Formula; Symmetry; Case; Method; Result; experiment
LuRuGe; P-62m; (10-11) surface; r²SCAN; specific surface energy 1.9 J m⁻²; -
ordered Ga0.5Al0.5Sb; #160; -; r²SCAN; volume 29 Å³/atom; -
La2GdO3; #71; -; r²SCAN linear response; "width of the magnon spectrum calculated by linear response 7 meV; linear-response Curie–Weiss temperature Θ_CW -18 K; magnon velocity from linear response 2.5 km s⁻¹; linear-response MFA antiferromagnetic transition temperature T_N 72 K"; -
Nb3GaSi(021) slab; #65; -; r²SCAN; specific surface energy 2.5 J m⁻²; -
CrTeCl; P3m1; -; HSE06; theoretical minimum direct energy gap 2.52 eV; -
Ag2MgSiSe4; #121; -; r²SCAN+rVV10; net magnetic moment μ 0.0 μB/atom; -
Zr6Ni20P13; P-6; -; r²SCAN; "calculated density 7.31 g/cm3; energy above the lowest-energy combination of other phases -36 meV per atom; cohesive energy of the solid 5.33 eV/atom; DOS at E_F 0.46 per eV per atom"; -
ordered ZnSe0.2S0.8; #156; -; AMSET (on r²SCAN's bands); "electron mobility in the cell 307.6 cm²/Vs; hole mobility μ_p in the solar cell 48.8 cm²/Vs"; -
Zr4Ir; I4/m; compare: mixture; RPBE against the same mixture relaxed again; ΔE_RPBE vs. competing-phase mixture 43 meV per atom; -
Sr4CoNbO8; #65; -; r²SCAN; net magnetic moment μ 0.0 μB/atom; -
HfTa2AlC2; #194; -; r²SCAN; "rigidity modulus 155 GPa; Young's modulus 375 GPa"; -
La2SiO2; #139; -; r²SCAN; theoretical minimum direct energy gap 0.23 eV; -
RhSi; #62; -; r²SCAN+rVV10; net magnetic moment μ 0.0 μB/atom; -
rhombohedral LaFeO3; #167; -; HSE06; volume 12 Å³/atom; LaFeO3 (Pnma): volume = 12.14 Å³/atom (275 K, diffraction)
Ti4SiN2; #63; -; r²SCAN; "rigidity modulus 118 GPa; Young's modulus 298 GPa"; -
LaFe12B6; R-3m; -; r²SCAN; "calculated density 7.13 g/cm3; energy above the lowest-energy combination of other phases 78 meV per atom; cohesive energy of the solid 5.27 eV/atom; DOS at E_F 0.61 per eV per atom"; -